Simulation summary

r2SCAN meta-GGA gives triclinic Ag4Ga2Al (P-1) a calculated band gap of 0.0 eV. HSE06 hybrid DFT predicts that tetragonal CuGa4AlTe8 (P-42m) has a calculated band gap of 1.0 eV. r2SCAN meta-GGA predicts that Sc3TiC2S2 (P3m1) has a calculated band gap of 0.0 eV. HSE06 hybrid DFT gives trigonal KAu3SeS (P3m1) a calculated band gap of 1.8 eV. HSE06 hybrid DFT gives orthorhombic YOsH5 (Cmcm) a calculated band gap of 2.5 eV. r2SCAN meta-GGA gives cubic NiAl (nickel monoaluminide) (P213) a calculated band gap of 0.0 eV. Measurements on NiAl (CsCl structure, Pm-3m) find a band gap of 0 eV (metallic, no gap). HSE06 hybrid DFT predicts that Ca2InGaO5 (Cmc21) has a calculated band gap of 4.1 eV. HSE06 hybrid DFT predicts that tetragonal RbKAl2Sn2 (P4mm) has a calculated band gap of 0.0 eV. HSE06 hybrid DFT predicts that tetragonal Cs2KGa9 (I-4m2) has a calculated band gap of 0.6 eV. HSE06 hybrid DFT gives tetragonal Cs4Hg3Br10 (I4/mmm) a calculated band gap of 0.1 eV. r2SCAN meta-GGA predicts that orthorhombic NiPtP (Pmn21) has a calculated band gap of 0.0 eV. HSE06 hybrid DFT predicts that cubic Sr3SbBr3 (Pm-3m) has a calculated band gap of 2.2 eV. GW (G0W0 from r²SCAN) predicts that cubic HgCd3S4 (P-43m) has a calculated band gap of 1.8 eV. HSE06 hybrid DFT predicts that monoclinic C4H14Cl2N2OV (C2/c) has a calculated band gap of 4.3 eV. HSE06 hybrid DFT predicts that tetragonal Y2PdSi2 (P4/mbm) has a calculated band gap of 0.0 eV. HSE06 hybrid DFT predicts that 1T-chromium ditelluride has a calculated band gap of 0.0 eV. HSE06 hybrid DFT gives monoclinic Cs3ScNp2Se6 (C2/m) a calculated band gap of 1.4 eV. r2SCAN meta-GGA predicts that cubic TiCo2Zn (Fm-3m) has a calculated band gap of 0.0 eV. HSE06 hybrid DFT predicts that triclinic CoSb2F12 (cobalt(II) hexafluoroantimonate) (P-1) has a calculated band gap of 4.6 eV. HSE06 hybrid DFT predicts that monoclinic BaP3 (P21/c) has a calculated band gap of 2.0 eV. r2SCAN meta-GGA gives trigonal YAgSe2 (P-3m1) a calculated band gap of 1.5 eV. HSE06 hybrid DFT gives K3Pm2TbS6 (C2/m) (remark: 4f levels left out) a calculated band gap of 3.1 eV. HSE06 hybrid DFT gives CaInP (Pnma) a calculated band gap of 0.4 eV. r²SCAN+U predicts that monoclinic CaCuP4O12 (C2/c) has a calculated band gap of 2.6 eV. HSE06 hybrid DFT gives hexagonal barium chloride a calculated band gap of 5.8 eV. r²SCAN+U predicts that tetragonal CaNiCoF6 (P42nm) has a calculated band gap of 4.1 eV. r2SCAN meta-GGA predicts that monoclinic CePa2Pu3N6 (C2/m) has a calculated band gap of 0.0 eV. HSE06 hybrid DFT predicts that Ag3ScCl6 (R-3) has a calculated band gap of 4.3 eV. HSE06 hybrid DFT predicts that monoclinic C8H4K2O4 (dipotassium terephthalate) (P21/c) has a calculated band gap of 4.5 eV. r2SCAN meta-GGA predicts that Hf3Ge (P42/n) has a calculated band gap of 0.0 eV. As measured, it has a band gap of 0 eV (metallic, no gap). HSE06 hybrid DFT predicts that rhombohedral Sr2ScWO6 (R-3) has a calculated band gap of 0.8 eV. HSE06 hybrid DFT predicts that triclinic C8H8Ag2CoN6O11 (P-1) has a calculated band gap of 3.5 eV.